First-principles data

When Cs2SnI6 (Fm-3m) is measured, the volume is 43.67 Å³/atom (293 K, diffraction). optB88-vdW predicts that Cs2SnI6 (Fm-3m) has a volume of 44.0 Å3/atom. In experiments on CrSi (P213), a = 4.629 Å (B20 (FeSi type), X-ray diffraction). r2SCAN gives FeSi-type chromium monosilicide a cell length a of 4.613 Å. Experimentally, BaTiO3 (Pm-3m) has a volume of 13.14 Å³/atom (298 K, diffraction). PBE0 predicts that cubic BaTiO3 (Pm-3m) has a volume of 12.6 Å3/atom. In experiments on WSi2 (I4/mmm), the volume is 13.48 Å³/atom (diffraction). vdW-DF2 predicts that tetragonal tungsten silicide (No. 139) has a volume of 14.5 Å3/atom. Experiment gives TlAgSe2 (P-31m) a volume of 28.01 Å³/atom (diffraction). optB86b-vdW gives TlAgSe2 (P-31m) a volume of 28.2 Å3/atom. Experimentally, Li2BeF4 (R-3) has a = 13.281, c = 8.888 Å (X-ray diffraction). vdW-DF2 gives dilithium tetrafluoroberyllate (No. 148) a cell length a of 13.461 Å and a unit-cell edge length c of 9.007 Å. In experiments on Cu12S13Sb4 (I-43m), the formation enthalpy is -929.8 kJ/mol, or -0.3323 eV/atom (powder, 298 K, EMF with a Cu+ solid electrolyte). PBE+D3 gives tetrahedrite Cu12S13Sb4 a formation enthalpy of -0.22 eV atom⁻¹. As measured, CoSb2O6 (P42/mnm) has an ordered moment of 3.3 μB (for Co, give or take 0.2, extrapolated to 0 K, by neutron diffraction). r2SCAN gives trirutile cobalt(II) antimonate a local spin moment on Co of 2.56 μ_B.